Calculated properties

B2 AlFe
functional: PBEsol
density of states within about 0.4 eV of the Fermi energy: 1.169 states/eV per atom
spin polarization P close to the Fermi level: -59.36 %
largest on-site spin moment: 0.723 μB
lab value: ordered moment 0 μB (for Fe)

Fe8Al2Si in C2/m, no spin
functional: r2SCAN
density of states within about 0.4 eV of the Fermi energy: 1.363 states/eV per atom

CdHf6SiZn4 in Cmmm, orthorhombic
functional: PBEsol
density of states within about 0.4 eV of the Fermi energy: 0.699 states/eV per atom
isotropic shear modulus μ (Hill approximation): 44.29 GPa
aggregate Young's modulus Y (VRH): 118.3 GPa
Poisson's ratio (Voigt–Reuss–Hill average): 0.336
longitudinal wave speed cL in a polycrystal: 3.942 km/s
speed of sound (shear waves, polycrystal): 1.959 km/s

Au9InSn2 in P4/mmm
functional: MS-PBEl
density of states within about 0.4 eV of the Fermi energy: 0.345 states/eV per atom

Lu6N2O3 in C2/m, monoclinic
functional: HSE06
density of states within about 0.4 eV of the Fermi energy: 0.287 states/eV per atom

Al2CIrNi4Ru in P4/mmm, tetragonal, +3.6% strain along the [110] axis, no transverse cell relaxation
functional: optPBE-vdW
density of states within about 0.4 eV of the Fermi energy: 0.668 states/eV per atom

CoIn2 in Fddd, orthorhombic, +0.75% [001] uniaxial strain
functional: PBEsol
density of states within about 0.4 eV of the Fermi energy: 0.952 states/eV per atom
energy relative to the unstrained structure: 0.496 meV per atom
applied uniaxial stress (σ > 0 for tension): 1.188 GPa

MoNiRu3Si7 in Pmm2, orthorhombic
functional: vdW-DF2
density of states within about 0.4 eV of the Fermi energy: 0.460 states/eV per atom